Calculated properties

crystal; symmetry; system; lab value; theory; remark; result
ScAlO3; R3c; -; -; r²SCAN; doubtful: it includes the strain energy of another functional's geometry; formation energy -3.6 eV/atom
fluorite calcium fluoride; -; -; electronic permittivity 2.05 (fluorite, 300 K, FT-IR reflectivity and transmittance with Lorentz fit); LDA; -; "lowest optical phonon at the zone centre (negative if imaginary) 277.6 cm⁻¹; mean electronic relative permittivity 2.370"
RuNiGe2 (ruthenium nickel germanide); #123; -; -; WC; -; lowest optical phonon at the zone centre (negative if imaginary) 118.4 cm⁻¹
Fe3ZnC (iron zinc carbide); #221; ε_biax = -0.8% in the (001) plane; -; GGA-PBE; -; net magnetic moment 0.8 μB/atom
Sb2SeTe2; -; nanosheet, uniaxial strain of +3% parallel to the shortest primitive vector; -; PBE+D3(BJ); -; hole mass (harmonic mean over directions) 0.400 m_e
LiGdGe2O6; #15; -; -; PBE+U; -; net magnetic moment 0.7 μB/atom
ordered ZnS0.25Se0.25Te0.5; #6; -; -; PET-OMat-S+D3(BJ) (machine-learned potential); -; bulk modulus 54 GPa
Sr2LaNi4O8 (strontium lanthanum nickel oxide); #38; -; -; PBE+U; -; "lattice constant a 3.848 Å; lattice constant b 3.996 Å; lattice constant c 26.93 Å"
Cr-Sn compound CrSn2; #181; -; -; PW91; not the ground state; theoretical band gap 0.0 eV
Ir2CoNi5Si8 (iridium cobalt nickel silicide); #6; ε_biax = +4.5% in the (001) plane; -; PET-OMat-S (machine-learned potential); -; volume 13 Å³/atom
Sc2TaBiN4 (scandium tantalum bismuth nitride); #187; -; -; WC; -; density of states within about 0.2 eV of the Fermi level 0.274 states/eV per atom
LiBi; P4/mmm; -; -; r²SCAN; -; "density of states within about 0.2 eV of the Fermi level 0.315 states/eV per atom; mean Fermi velocity 13.40 10⁵ m/s; shear modulus (Hill average) 13.66 GPa; Young's modulus (Hill average) 36.57 GPa; elastic constant C11 103.5 GPa; elastic constant C12 10.33 GPa"
lead sesquioxide; #63; uniaxially strained by +1% along [100]; -; GGA-PBEsol; doubtful; hole mass (harmonic mean over directions) 1.232 m_e
antifluorite Mg2Sn; Fm-3m; at 2 GPa; Mg2Sn (Fm-3m) at ambient pressure: volume 25.73 Å³/atom (diffraction); LDA; -; volume 24 Å³/atom
Cd3SeTe2; #164; 1 GPa; -; GGA-PBE; doubtful; density of states within about 0.2 eV of the Fermi level 0.335 states/eV per atom
PdRuNi2Ge2Si2; #6; 20 GPa; -; GGA-PBE; -; density of states within about 0.4 eV of the Fermi level 0.238 states/eV per atom
BaPbTiSnO6; P42/mmc; -; -; GGA-PBE; -; volume 14 Å³/atom
ordered Ge0.75Si0.25; #156; under +5.4% shear between [1-100] and [0001]; -; PET-OMAD-S (machine-learned potential); -; lowest optical phonon at the zone centre (negative if imaginary) 57.73 cm⁻¹
Ba2Zr2N3F3; #8; constrained to the Ba2Ti2N3F3 lattice; -; GGA-PBE; doubtful; density of states within about 0.2 eV of the Fermi level 0.152 states/eV per atom
ZrVSiGe; #25; -; -; GGA-PBEsol; -; formation energy -0.5 eV/atom
YSc2Ga2N5; R-3m; -; -; r²SCAN; -; hole mass (harmonic mean over directions) 0.658 m_e
CsInI2 (cesium indium iodide); #164; -; -; GGA-PBEsol; -; volume 48 Å³/atom
lutetium(III) selenide; #167; -; -; GGA-PBEsol; -; hole mass (harmonic mean over directions) 0.327 m_e
Mg4As2O9; #165; ε_biax = -1.2% in the (0001) plane; -; GGA-PBE; doubtful; hole mass (harmonic mean over directions) 3.110 m_e
Ca-Zr-Pd-Bi compound CaZrPd4Bi2; #166; 4 GPa; -; GGA-PBEsol; -; volume 19 Å³/atom
Co2NiSi6 (cobalt nickel silicide); #65; -; -; r²SCAN; doubtful: it includes the strain energy of another functional's geometry; energy relative to the I4/mmm order -3.250 meV/atom
Na6ZnGa2; R-3m; -; -; GGA-PBEsol; -; "density 2.420 g/cm³; mean distance to the nearest neighbour 2.883 Å; lattice constant a 5.299 Å; lattice constant c 29.01 Å; mean distance from the Ga site to its first shell of neighbours 2.431 Å"
CsBaSb4; Pm; -; -; TPSS; -; density of states within about 0.2 eV of the Fermi level 0.294 states/eV per atom
ordered ZnS0.2Se0.4Te0.4; #160; -; -; SevenNet-l3i5 (machine-learned potential); without LO-TO splitting; highest zone-center phonon frequency 288 cm-1
BAlAsSb; #160; -; -; HSE06+D3(BJ); -; theoretical smallest direct gap 1.948 eV
In2Ga3AlP6 (indium gallium aluminum phosphide); #156; -; -; SevenNet-0 (machine-learned potential); -; "shear modulus (Hill average) 28.68 GPa; Young's modulus (Hill average) 75.46 GPa; elastic constant C11 108.4 GPa; elastic constant C12 50.08 GPa; elastic constant C13 43.88 GPa; elastic constant C33 122.0 GPa"
Sc2InN3 (scandium indium nitride); #71; ε_biax = -1.2% in the (001) plane; -; GGA-PBEsol; -; "lattice constant a 3.181 Å; lattice constant b 4.485 Å; lattice constant c 9.649 Å; density 5.953 g/cm³; mean distance to the nearest neighbour 2.211 Å; shortest distance from N to its first shell of neighbours 2.196 Å"